r2SCAN run on WIr8Pb (space group I4/mmm) finished: formation enthalpy = -0.11 eV atom⁻¹
r2SCAN run on monoclinic Ni4B3, (1 1 -1) surface plane, nonmagnetic calculation finished: work function = 4.80 eV
r2SCAN+U run on KAg23Ni7InF48 (space group P-1) finished: modulus of elasticity in tension = 42 GPa
r2SCAN run on Zn47Cr15Zr2N64 (space group Cm, #8) finished: mass per unit volume = 5.60 g/cm^3, energy relative to competing phases = 16 meV per atom
r2SCAN run on Bi2TiO5 (space group P2_1, #4) finished: formation enthalpy = -2.03 eV atom⁻¹
r2SCAN run on TaPd3Au4 (space group P4mm, #99) finished: average volume per atom = 16.4 A^3/atom
r2SCAN run on Ba6Mg20In3 (space group R-3m, #166) finished: mass per unit volume = 3.20 g/cm^3, energy relative to competing phases = 13 meV per atom, cohesion energy = 2.02 eV atom⁻¹, N(EF) = 0.50 per eV per atom
r2SCAN run on Cs2Sc6S9 (space group P-31m, #162), (0001) surface plane finished: work function = 1.32 eV
r2SCANh run on Li11ScZr4Nb4Te8O48 (space group P1, #1) finished: net magnetic moment μ = 0.00 μB per atom
HSE06 run on (NH4)6Rb3TlMg9RuF30 (space group P1, #1) finished: average volume per atom = 9.2 A^3/atom
r2SCAN run on magnesium dimolybdate (space group C2/c, #15) finished: formation enthalpy = -2.28 eV atom⁻¹
r2SCAN run on Ti3VO6 (space group Cc, #9), v(O) (q = 0), O-rich finished: E_f = 5.33 eV
r2SCAN+rVV10 run on Cs7Sr4Ta6O20 (space group I4/mmm, #139) finished: mass per unit volume = 4.47 g/cm^3, energy relative to competing phases = 1 meV per atom, cohesion energy = 6.09 eV atom⁻¹, N(EF) = 0.15 per eV per atom
r2SCAN run on InAl15C4O16 (space group Pm, #6) finished: average volume per atom = 12.8 A^3/atom
r2SCAN+U+rVV10 run on MnC2H3PO6·2H2O (space group P2_1/c, #14) finished: average volume per atom = 8.7 A^3/atom; vs lab value: volume = 8.90 Å³/atom (130 K, diffraction)
r2SCAN+rVV10 run on (CO2)(SO2F2) (space group Cmm2), (201) surface finished: surface energy σ = 0.13 J m⁻²
r2SCAN+rVV10 run on InTeI (space group Pmn2_1, #31) finished: average volume per atom = 39.1 A^3/atom; vs lab value: InTeI (P21/c): volume = 38.96 Å³/atom (diffraction)
HSE06 run on ZnAlAsS (space group R3m, #160) finished: calculated direct gap Eg^dir = 2.27 eV, calculated E_gap with SO coupling = 2.17 eV
r2SCAN run on Mg2ReN3 (space group P-1, #2), nonmagnetic calculation finished: average volume per atom = 9.8 A^3/atom
r2SCAN+rVV10 run on GaSCl (space group P3m1, #156) finished: net magnetic moment μ = 0.00 μB per atom
r2SCAN run on Ti8Al2Pb3N4 (space group Pm, #6) finished: net magnetic moment μ = 0.00 μB per atom
HSE06 run on Tl2CaCdF6 (space group Pmma) finished: calculated direct gap Eg^dir = 4.48 eV
r2SCAN run on Pd5Pt3As2Te14 (space group P-3m1, #164), (0001) surface plane, slab: large finished: E_ads(H) from r2SCAN = -0.32 eV, E_ads(S) from r2SCAN = 0.03 eV, r2SCAN-calculated ΔΔE_ads(H − S) = -0.35 eV
r2SCAN run on LiMg2Hf9N12 (space group P-3m1, #164) finished: shear modulus = 191 GPa, modulus of elasticity in tension = 460 GPa
r2SCAN run on Fe2Co4PdPt8Al (space group P4/mmm, #123), (1 1 2) surface plane finished: surface energy σ = 2.05 J m⁻²
G₀W₀@r2SCAN, with the vacuum from r2SCAN run on La2HfO5 (space group Pnma, #62), (2 1 0) surface plane finished: ionisation energy of the most stable surface (G₀W₀) = 7.25 eV, one-shot GW electron affinity at the most stable facet = 1.15 eV
r2SCAN run on Cu6PtO8 (space group Immm, #71), (1 0 0) surface plane finished: work function = 5.94 eV
r2SCAN+rVV10 run on GdIn13Se21 (space group R3, #146) finished: formation enthalpy = -0.77 eV atom⁻¹
r2SCAN+rVV10 run on MgSi4As18 (space group Pbam, #55) finished: formation enthalpy = -0.04 eV atom⁻¹
r2SCAN+rVV10 run on K3Sc4Te8 (space group P6_3/mmc, #194) finished: shear modulus = 16 GPa, modulus of elasticity in tension = 41 GPa
G₀W₀@r2SCAN run on Ga2ZrSe4 (space group P3m1, #156), start: r²SCAN finished: minimum direct G0W0 band gap (r2SCAN starting point) = 2.22 eV, offset of the smallest direct gap above the band gap in G0W0 starting from r2SCAN = 0.68 eV
r2SCAN run on Cu2ZnSnSe2S2 (space group Fmm2, #42) finished: bulk elastic modulus = 70 GPa